Simulation summary

formula  symmetry  system  measured  functional  remark  theoretical energy band gap [eV]
BaMn2SbBi  P3m1  on the lattice of CaMn2SbBi  -  r2SCAN meta-GGA  -  0.0
YLaSiGeO₇  P1  (010) biaxial strain, ε = +1.2%  -  GGA-PBE  -  4.4
ordered ScTa$_{0.5}$Nb$_{0.5}$Ru$_2$Si$_2$  No. 6  [001]–[100] shear strain: +3.38%  -  GGA-PBEsol  -  0.0
Ag3Cu3N2  P-4m2  +1.5% uniaxial strain along [110]  -  GGA-PBE  -  0.4
ClInO  -  2D slab, both in-plane lattice constants changed by +1.2%  -  optB88-vdW  -  2.3
BiBrO$_4$Sc$_2$  No. 123  -  -  rev-vdW-DF2  -  2.2
BiITe  -  2D slab, both in-plane lattice constants changed by -1%  -  HSE03  -  2.0
Ni3Zn3GaSb  Amm2  -  -  GGA-PBEsol  -  0.0
Al$_8$TaTi$_3$  No. 44  -  -  GGA-PBEsol  -  0.0
S$_4$SnZr  -  2D slab, +1.5% in-plane uniaxial strain perpendicular to the shortest lattice vector  -  HSE06@PBE  -  1.1
ordered HfSnS$_{1.5}$Se$_{2.5}$  -  2D slab  -  HSE06 hybrid DFT  -  1.6
rorisite (CaClF)  No. 129  -  -  HSE06 hybrid DFT  -  7.3
AsCa$_3$F$_3$  No. 221  -  -  DFT-LDA  -  2.0
C$_2$HfSi  No. 156  -  -  DFT-LDA  -  0.8
HfMo$_3$N$_6$Nb$_2$  No. 156  -  -  LDA (VWN)  -  0.0
Cl$_6$W  No. 229  biaxially strained by +1% in the (001) plane  -  GLLB-SC  -  3.3
B$_2$NP  No. 187  -  -  PBE0  doubtful: the run may have ended in a false, metastable or unconverged electronic or spin state  0.0
ordered CsPbCl$_{1.5}$Br$_{1.5}$  No. 115  -  CsPbCl1.5Br1.5 (alloy, Pnma): band gap = 2.72 eV  HSE06@PBE  -  2.6
O$_6$SnSr$_2$Ti  No. 123  lattice parameters set to Ba$_2$TiSnO$_6$ values  -  PBEsol+U  -  1.9
Ag5PdSn2  Pmm2  -  -  AM05  -  0.0
Cu$_4$ScY$_3$  No. 229  biaxially strained by +3% in the (001) plane  -  DFT-LDA  -  0.0
NiO  No. 131  uniaxially strained by +1% along [100]  unstrained NiO (Fm-3m): band gap = 3.86 eV (powder, diffuse reflectance)  HSE06 hybrid DFT  -  2.3
orthorhombic BaBr2  Pnma  at 8 GPa  -  GGA-PBEsol  -  3.7
Ge$_3$PtS$_7$Zr  No. 107  -  -  GGA-PBE  -  0.0